## In3P2As (space group Pmm2), +2% biaxial strain in the (001) plane
DFT-r2SCAN results
lattice parameter along the a axis: 4.309 Å
b: 12.93 Å
length of lattice vector c: 5.832 Å
calculated density: 4.918 g/cm3
nearest-neighbor distance averaged over all atoms: 2.589 Å
distance from arsenic to the closest atom in its first coordination shell: 2.637 Å

## Cu2O (cuprous oxide) (space group Pn-3m, No. 224), biaxially strained by +1.6% in the (110) plane
rigid-ion Morse (force field) results
remark: without LO-TO splitting
highest Γ-point phonon frequency: 698 cm^-1
experiment: unstrained Cu2O (cuprite, Pn-3m): highest zone-centre phonon 605 cm⁻¹ (single crystal, infrared reflectance with Kramers-Kronig transformation)